| Formula | Symmetry | Functional | Remark | Result | expt. |
|---|---|---|---|---|---|
| Ba4Ag3Ge20 | Pm-3n | vdW-DF2 | - | enthalpy of formation -0.25 eV/atom | - |
| rhombohedral Bi2Te3 | - | vdW-DF-cx | - | atomic volume 34.2 Å3/atom | volume 33.87 Å³/atom (diffraction) |
| Fe3Al2Si3O12 | Ia-3d | HSE06+D3 | D3 may have made this false | enthalpy of formation -2.66 eV/atom | formation enthalpy -5249.8 kJ/mol (almandine, 298 K, calorimetry) |
| CsCu2I3 | Cmcm | GGA-PBE | it relaxed far from the starting structure | a-axis length 11.584 Å; cell parameter along the b axis 14.664 Å; c lattice constant 5.470 Å | a = 10.505, b = 13.147, c = 6.072 Å (diffraction, on the paper's own axes) |
| B3KO9Zn4 | P2/c | GGA-PBEsol | - | a-axis length 6.931 Å; cell parameter along the b axis 4.994 Å; c lattice constant 12.533 Å; lattice angle β 93.46 ° | - |
| CaI2 | P-3m1 | MACE-MPA-0 (a learned potential that was trained on PBE), at its own relaxed structure and not DFT's | - | atomic volume 45.5 Å3/atom | - |
| cubic O3Sb2 | - | r2SCAN0 | - | atomic volume 17.9 Å3/atom | volume 17.10 Å³/atom (diffraction) |
| tetragonal CaO4W | - | PBE+U | - | a-axis length 5.309 Å; c lattice constant 11.503 Å | a = 5.242, c = 11.372 Å (scheelite, 298 K, X-ray diffraction) |
| spessartine (Al2Mn3O12Si3) | - | LAK | - | a-axis length 11.663 Å | a = 11.63 Å (body-centred cubic) |
| HoPt2 | Fd-3m | revPBE+D3 | - | enthalpy of formation -1.06 eV/atom | - |
| half-Heusler NiSnTi | - | OFR2 | - | a-axis length 5.880 Å | a = 5.94 Å (half-Heusler) |
| In4Te3 | Pnnm | AM05 | - | a-axis length 12.750 Å; cell parameter along the b axis 15.514 Å; c lattice constant 4.476 Å | a = 12.756, b = 15.63, c = 4.441 Å (diffraction, on the paper's own axes) |
| famatinite-type Cu3SbSe4 | - | revPBE | - | effective isotropic shear modulus μ 19.8 GPa; effective isotropic Young modulus Y 52.8 GPa; aggregate Poisson's ratio 0.333; c11 70.5 GPa; c12 44.0 GPa; c13 43.8 GPa | shear modulus 19 GPa (298 K), Young's modulus 53 GPa (298 K), Poisson's ratio 0.3 (polycrystal, 96.6% dense, 295 K, from measured sound velocities) |
| YVO4 | I41/amd | r2SCAN+D3 | of the electrons alone, at long wavelengths | index of refraction 1.99; optical birefringence 0.187 | refractive index 2.1 (tetragonal, single crystal, average index), size of the birefringence 0.23 (tetragonal, single crystal, at 589 nm) |
| SeZn | - | RPBE | - | effective isotropic shear modulus μ 26.1 GPa; effective isotropic Young modulus Y 66.8 GPa; aggregate Poisson's ratio 0.278; c11 72.7 GPa; c12 39.0 GPa; c13 39.0 GPa | shear modulus 29 GPa (polycrystal, 298 K), Young's modulus 70.3 GPa, Poisson's ratio 0.28 (zinc blende), C11 89.5 GPa (cubic, single crystal, 300 K, ultrasonic), C12 48.8 GPa (cubic, 293 K) |
| cubic HgTe | F-43m | PET-OMat, harmonic, on a structure that the potential relaxed and DFT didn't | without LO-TO splitting | highest optical phonon frequency at Γ 102 1/cm | HgTe (zinc blende, F-43m): highest zone-centre phonon 116 cm⁻¹ (film, 1.5 K, resonant Raman scattering) |